Calculated properties

## cubic K₆SrBr₈ (space group Fm3̄m, No. 225)
DFT-r2SCAN results
bulk modulus: 13 GPa

## tetragonal HfTiC₂ (space group I4₁/amd, No. 141)
DFT-r2SCAN results
bulk modulus: 249 GPa

## orthorhombic ScFe₂Si₂ (space group Pbcm, No. 57)
DFT-r2SCAN results
largest atomic moment: 2.20 μB
magnetisation: 0.00 T
lead of parallel spins over the best other order: -94 meV per magnetic atom

## tetragonal Ru₃Si (space group P4/mmm, No. 123)
DFT-r2SCAN results
volume: 13 Å³ per atom

## ThCr2Si2-type LaCo₂Si₂
DFT-r2SCAN results
formation energy: -0.7 eV per atom

## antiperovskite Ba₃SnO (space group Pm3̄m, No. 221)
r²SCAN+rVV10 results
formation energy: -1.7 eV per atom

## LiH2AsO4 (space group Pna21), (110) surface
DFT-r2SCAN results
ionization energy: 7.4 eV

## tetragonal ZnAs₂ (space group I4₁/amd, No. 141)
r²SCAN+rVV10 results
volume: 22 Å³ per atom
lab value: ZnAs2 (P21/c): volume 23.29 Å³/atom (diffraction)